DFT results

crystal  space group  system  method  remark  result  lab value
AlZrN₂ (aluminum zirconium nitride)  R-3m  keeping the AlMoN₂ lattice  DFT-PBEsol  -  near-Fermi-level density of states (DOS, window half-width ≈ 0.2 eV) 0.237 states/eV per atom; avg. Fermi velocity vF 7.079 10⁵ m/s  -
YVSe2Te2  P-6m2  on the lattice of ScVSe2Te2  PBE+D3(BJ)  -  near-Fermi-level density of states (DOS, window half-width ≈ 0.2 eV) 0.658 states/eV per atom; spin polarisation of the electronic states near the Fermi level -11.66 %; largest local spin magnetic moment μ_spin 1.026 μ_B  -
InS (indium sulfide)  Fm-3m  keeping the InSe lattice  DFT-PBE  -  near-Fermi-level density of states (DOS, window half-width ≈ 0.2 eV) 0.573 states/eV per atom; avg. Fermi velocity vF 6.749 10⁵ m/s; elastic tensor component C11 17.49 GPa; elastic tensor component C12 37.65 GPa; elastic tensor component C44 19.53 GPa  -
MoV intermetallic  Cmmm  -  vdW-DF-cx  -  near-Fermi-level density of states (DOS, window half-width ≈ 0.2 eV) 0.837 states/eV per atom; avg. Fermi velocity vF 5.290 10⁵ m/s  -
Ta₃AlC₂ (tantalum aluminum carbide)  P6₃/mmc  (10-10) biaxial strain, ε = +0.75%  SevenNet-0 (machine-learned potential)  -  cell volume per atom 13.5 Å3/atom  unstrained Ta3AlC2 (P63/mmc): volume 13.32 Å³/atom (293 K, diffraction)
STeW  P-6m2  -  DFT (LDA)  doubtful: the gap is so narrow that the bands may be crossed or inverted  calculated minimum direct band gap 0.308 eV  -
LaHg₂ intermetallic  P6/mmm  -  DFT-PBEsol  -  density 11.81 g cm⁻³; mean nearest-neighbor separation 3.048 Å; a 4.995 Å; lattice constant c 3.514 Å; mean bond length between the Hg site and its 3 nearest neighbours 2.884 Å  a = 4.958, c = 3.64 Å (AlB2 type)
baddeleyite-type TiO2  P21/c  -0.5% biaxial strain in the (010) plane  DFT-PBEsol  -  cell volume per atom 9.5 Å3/atom  unstrained TiO2 (P21/c): volume 8.68 Å³/atom (diffraction)
K₂Hg₃Pb₂S₈ (potassium mercury lead sulfide)  C2  -  PET-OMat-S (machine-learned potential)  -  cell volume per atom 31.0 Å3/atom  -
MnFePd₃Pt₃ intermetallic  Amm2  -  PET-OMat-S (machine-learned potential)  without LO-TO splitting  maximum zone-center phonon frequency (no LO-TO splitting) 208 1/cm  -
Mo3Co2Al6  P-1  -  DFT-PBE  -  formation enthalpy -0.13 eV atom⁻¹  -
L12 TiPt3  Pm-3m  -  MACE-MPA-0 (machine-learned potential)  -  K0 251 GPa  -